DFT results

According to HSE06 hybrid DFT, Fe2Pt3Co7 (space group C2/m) has a volume per atom of 13.1 Å³/atom. At the PET-OMAD-S+D3(BJ) (machine-learned potential) level, InS (space group P6$_3$/mmc, hexagonal) shows a volume per atom of 24.7 Å³/atom. Experimentally, InS (Pnnm) has a volume of 23.29 Å³/atom (diffraction). At the SOGGA level, Ir$_5$GaAl$_4$ (space group P4/mmm, tetragonal) shows a volume per atom of 13.4 Å³/atom. According to DFT (PBEsol), LaTeO (space group Cmce, orthorhombic) has a volume per atom of 22.9 Å³/atom. According to r2SCAN+D3(BJ), WReS$_2$Te$_2$ (space group Cm, monoclinic) has a volume per atom of 21.6 Å³/atom. According to DFT (PBEsol), Sr$_2$OsRhO$_6$ (space group R$\bar{3}$, rhombohedral) has a volume per atom of 12.1 Å³/atom. According to MACE-MPA-0+D3(BJ) (machine-learned potential), C$_3$H$_6$N$_{10}$O$_3$ (space group P1, triclinic) (under 2 GPa) has a volume per atom of 9.4 Å³/atom. Experiment gives C3H6N10O3 (P1) at ambient pressure a volume of 9.53 Å³/atom (296 K, diffraction). According to DFT-LDA, Co4Au (space group I4/m) (spins ferromagnetic) has a volume per atom of 11.4 Å³/atom. According to r2SCAN meta-GGA, GaAl$_3$P$_2$As$_2$ (space group Amm2, orthorhombic) has a volume per atom of 21.6 Å³/atom. According to PET-OMat-S (machine-learned potential), Ti$_4$PbC$_2$Se (space group P$\bar{6}$m2, hexagonal) has a volume per atom of 14.7 Å³/atom. At the r2SCAN meta-GGA level, Hf4PtPd (space group P4/mmm) (-0.75% biaxial strain in the (001) plane) shows a volume per atom of 19.1 Å³/atom. At the r2SCAN meta-GGA level, CuIn$_4$ (space group Im$\bar{3}$m, cubic) shows a volume per atom of 24.2 Å³/atom.